Crystal; Space group; Case; experiment; Functional; Remark; Result
LaHfNO₂; Imma, orthorhombic; P = 2.5 GPa; LaHfNO2 (Pnma) at ambient pressure: band gap 3.35 eV; HSE06@PBE; -; theoretical smallest direct gap 3.519 eV
Au₂In₂C₃; R3m, rhombohedral; -; -; r2SCAN; -; "density 9.290 g/cm³; mean distance to the nearest neighbour 2.111 Å; lattice constant a 3.701 Å; lattice constant c 29.82 Å; mean distance from the In site to its first shell of neighbours 2.319 Å"
Sc₄SiPS₂; Cmme, orthorhombic; -; -; optB88-vdW; doubtful: it includes the strain energy of another functional's geometry; energy relative to the I-4m2 order 2.334 meV/atom
Cu₂FeAlO₄; P312, trigonal; -; -; GAM; doubtful: it includes the strain energy of another functional's geometry; energy relative to the P-3m1 order -88.92 meV/atom
Ca₂MgS₃; P-3m1, trigonal; -; -; WC; -; mean electron mass 0.42 electron masses
KNa₂YCl₆; R3, rhombohedral; +3% (0001) biaxial strain, out-of-plane dimension fixed; -; r2SCAN; -; "energy relative to the unstrained cell 5.901 meV/atom; mean in-plane stress, positive in tension 1.261 GPa"
URuB₄; Cmmm, orthorhombic; -; -; HSE06; -; density of states within about 0.4 eV of the Fermi level 0.352 states/eV per atom
L10 AuCu; P4/mmm; +1.6% uniaxial strain along [110]; -; PBEsol; -; "density of states within about 0.2 eV of the Fermi level 0.303 states/eV per atom; energy relative to the unstrained cell 0.854 meV/atom; uniaxial stress, positive in tension 1.259 GPa"
Al₃GaBP₅; Cm, monoclinic; under uniaxial strain of -1% in the [001] direction; -; PET-OMat-S+D3(BJ) (machine-learned potential); -; "energy relative to the unstrained cell 0.595 meV/atom; uniaxial stress, positive in tension -1.063 GPa"
ScMnPt₂; P4/mmm, tetragonal; -1.2% equibiaxial strain in (001); -; PBEsol; doubtful; "magnetocrystalline anisotropy (positive for an easy axis) 0.518 meV/atom; magnetocrystalline anisotropy per volume (positive for an easy axis) 5.467 MJ/m³; energy relative to the unstrained cell 3.871 meV/atom"
ScV₂O₆; C2/m, monoclinic; -; -; r2SCAN; -; energy of formation -2.9 eV per atom
Li2CN2; I4/mmm; -1% biaxial strain in the (001) plane; -; LDA; -; "lowest optical phonon at the zone centre (negative if imaginary) 294.8 cm⁻¹; mean electronic relative permittivity 2.854; long-wavelength refractive index (mean over directions) 1.689; birefringence (extraordinary less ordinary index) 0.466"